Computed values

Calculations on O_C in rock salt TiC (site fraction 1/16) with r2SCAN meta-GGA yield a lattice constant a of 4.329 Å, a mean distance from the doped site to its 6 nearest neighbours of 2.205 Å and a change in volume per atom of -0.283 %. Calculations on the (100) surface of CoNiSi4 (Pmmn) (5.7 Å film) with r2SCAN meta-GGA yield a work function of 5.00 eV. When Cu (Fm-3m) is measured, the volume is 11.81 Å³/atom (diffraction). Calculations on Cu (Fm-3m, cubic) with DFT (PBEsol) yield a volume of 11.4 Å³ per atom. Calculations on FeI2 (P-3m1) with rev-vdW-DF2 (remark: not the ground state) yield a volume of 30.4 Å³ per atom.